Calculated properties

compound  symmetry  system  theory  remark  result  measured
Pd2P  Fm-3m  -  r²SCAN  -  density of states within about 0.4 eV of the Fermi level 0.646 states/eV per atom  -
Au₈Sb  -  film with its surfaces parallel to the (110) planes, ~13 Å thick, outermost Au replaced by Cu  HSE  -  calculated band gap 0.00 eV  -
Sc₂Ti₂Sn₂N  I4/mmm  -  HSE  -  density of states within about 0.2 eV of the Fermi level 0.534 states/eV per atom  -
In₄PAs₃  Pm  silicon-for-phosphorus substitution, 1 in every 4 substituted  rev-vdW-DF2  doubtful: it includes the strain energy of another functional's geometry  substitution energy 1.42 eV  -
Mg₂Sn₂GeO₈  C2/m  neutral oxygen vacancy defect (next to 3 Mg and 1 Sn), pure-element reservoirs, 26-atom supercell  GGA-PBEsol  -  defect formation energy 3.86 eV  -
Li₂MgCoF₆  R3  neutral fluorine vacancy defect (site 1 of 2), 40-atom supercell  HSE  doubtful: the result may owe much to the strain of another method's geometry  calculated widest gap near the Fermi level 1.321 eV; calculated gap between filled and empty levels 0.771 eV  -
FeIn3  P42/mnm  -  PET-OMat-S (machine-learned potential)  -  energy of formation 0.04 eV/atom  -
SrRhGa3  I4mm  neutral Rh vacancy, 25-atom cell  HSE  -  density of states within about 0.4 eV of the Fermi level 0.422 states/eV per atom  -
Ca₂CrTaO₆  C2/m  neutral chromium vacancy defect, 40-atom supercell  GGA-PBEsol  not the ground state  net spin moment of the cell 6 μB; largest spin moment on one atom 1.798 μB  -
Sr₃GeO  Imma  -  DFT-LDA  -  volume 24.1 Å³/atom  Sr3GeO (Pnma): volume 25.73 Å³/atom (diffraction)
NaTi₅Se₈  C2/m  neutral sodium self-interstitial, 28-atom supercell  HSE12s  -  density of states within about 0.4 eV of the Fermi level 0.413 states/eV per atom  -
Nb₂Au  -  film with its surfaces parallel to the (100) planes, ~8 Å thick, outermost Nb replaced by W  GGA-PBEsol  doubtful: the average over energy may be far from the value at the Fermi level itself, and can even change the other way  density of states within about 0.2 eV of the Fermi level 0.830 states/eV per atom  -
Cr3Si-type Ta₃Pt  -  neutral tantalum vacancy defect, supercell of 32 atoms, under tantalum-rich conditions  SevenNet-l3i5 (machine-learned potential)  -  defect formation energy 2.11 eV  -
Hf₃Zr₂TaN₆  P3m1  neutral tantalum antisite on the hafnium site (site 3 of 3), 48-atom supercell  r2SCAN-L  -  density of states within about 0.4 eV of the Fermi level 0.284 states/eV per atom  -
HfNiGe₂  Pmn2₁  (100) face, 7.8 Å thick film  r²SCAN  -  surface energy 1.35 J/m2  -
Y2CS  P63/mmc  Si substituting for C, 1 in 8  r²SCAN  -  substitution energy 1.20 eV  -
MgAuZn₂  I4/mmm  (100) face, 6.0 Å thick film  GGA-PBEsol  doubtful  density of states within about 0.2 eV of the Fermi level 0.439 states/eV per atom  -
Ti₃CoNi₂  Immm  -  r²SCAN  -  lattice constant a 3.064 Å; lattice constant b 3.889 Å; lattice constant c 13.55 Å; density 6.580 g/cm³; mean distance to the nearest neighbour 2.466 Å; mean distance from Co to its 11 nearest neighbours 2.660 Å  -
Cd₆SSe₅  Cmmm  neutral interstitial hydrogen atom, 24-atom supercell  HSE  -  density of states within about 0.4 eV of the Fermi level 0.062 states/eV per atom  -
MnIrCoAl  F-43m  (110) surface, 6.2 Å film  GGA-PBEsol  -  surface energy 2.52 J/m2  -
MgZnGaAl2  I4mm  Li substituting for Mg, 1 in 5  mBEEF  -  density of states within about 0.4 eV of the Fermi level 0.222 states/eV per atom  -
MgCN₂  R-3m  cadmium-for-magnesium substitution, 1 in every 8 substituted  r²SCAN  -  lattice constant a 3.302 Å; lattice constant c 14.19 Å; mean distance from the doped site to its 6 nearest neighbours 2.325 Å; change in volume per atom 2.796 %  -
Nb5Cu4Si4  I4/m  Pb substituting for Si, 1 in 12  GGA-PBEsol  -  density of states within about 0.4 eV of the Fermi level 0.351 states/eV per atom  -
BaCa₂Sn  Cmcm  -  PET-OMat-S (machine-learned potential)  -  energy of formation -0.46 eV/atom  -
MgPt₆Bi  P4/mmm  -  r2SCAN+D3(BJ)  -  density of states within about 0.4 eV of the Fermi level 0.492 states/eV per atom  -
delta-Pd2Al3  P-3m1  V substituting for Pd, 1 in 18  r²SCAN  -  mean distance from the doped site to its 11 nearest neighbours 2.705 Å; change in volume per atom 0.588 %  -
Zr₂SiGeO₈  I-4m2  -  MACE-MPA-0+D3(BJ) (machine-learned potential)  -  shear modulus (Hill average) 87.40 GPa; Young's modulus (Hill average) 229.7 GPa; energy of mixing from ZrSiO4 and ZrGeO4 in the I41/amd structure 5.270 meV/atom; Poisson's ratio (Hill average) 0.314; longitudinal speed of sound in a polycrystal 8.113 km/s; transverse speed of sound in a polycrystal 4.226 km/s  -
Sc₄Te₃Se₃  C2  -  GGA-PBEsol  doubtful  mean electron mass 0.73 m_e  -
Ca₂MgAg₃Al₄  C222  germanium-for-aluminum substitution (site 1 of 3), 1 in every 12 substituted  GGA-PBEsol  -  density of states within about 0.4 eV of the Fermi level 0.467 states/eV per atom  -
Pt₃S₂Se₂Te₂  P3m1  neutral sulfur vacancy defect (site 1 of 2), pure-element reservoirs, 36-atom supercell  rVV10  -  defect formation energy 1.52 eV  -
RhCo₂Pt  P4/mmm  neutral rhodium vacancy defect, 32-atom supercell  r2SCAN+rVV10  -  density of states within about 0.4 eV of the Fermi level 0.863 states/eV per atom; spin polarisation near the Fermi level -60.53 %; net spin moment of the cell 43.9 μB; largest spin moment on one atom 2.259 μB  -
TaMoS2Se2  P2/m  sheet, 3 layers  r2SCAN+D3(BJ)  doubtful  work function 6.01 eV  -